Calculated properties

compound & symmetry & functional & remark & E_form [eV/atom] & experimental value \\
\hline
SiTiN2 & R-3m & PET-MAD-S 1.6 (machine-learned potential) & - & -1.11 & - \\
ZrOs & Pm-3m & PBE & - & -0.57 & - \\
B2 OsSi & - & MS2 & - & -0.25 & OsSi (P213): formation enthalpy = -0.338 eV/atom (298 K) \\
CuCaP & P6_3/mmc & PBEsol & - & -0.90 & - \\
Zr2AlN & P63/mmc & PBE & doubtful: it includes the strain energy of another functional's geometry & -1.21 & - \\
Cd4Te3S & Cm & PET-OMAD-S (machine-learned potential) & - & -0.41 & - \\
Mg2ZnO3 & P-3m1 & PBEsol & - & -2.35 & - \\
GaAl2P2As & I-4m2 & PET-OMAD-S (machine-learned potential) & - & -0.46 & - \\
TiNi2Sn & Fm-3m & r2SCAN & - & -0.44 & formation enthalpy = -187 kJ/mol (298 K, direct reaction calorimetry) \\
YBi2O4I & P4/mmm & PBEsol & - & -2.01 & - \\
TaWCSi & P3m1 & r2SCAN & - & -0.15 & - \\
TiHfC & R3m & LAK & doubtful: it includes the strain energy of another functional's geometry & -0.69 & - \\
layered CoLiO2 & - & PBE & - & -1.50 & formation enthalpy = -678.1 kJ/mol (powder, 298 K, high-temperature oxide melt drop solution calorimetry) \\
cubic BAs & F-43m & PBEsol & - & -0.03 & - \\
SnSiO4 & I-4 & PBE & doubtful: it includes the strain energy of another functional's geometry & -1.99 & - \\
TaZrHf2N4 & I-4m2 & SevenNet-l3i5 (machine-learned potential) & - & -1.57 & - \\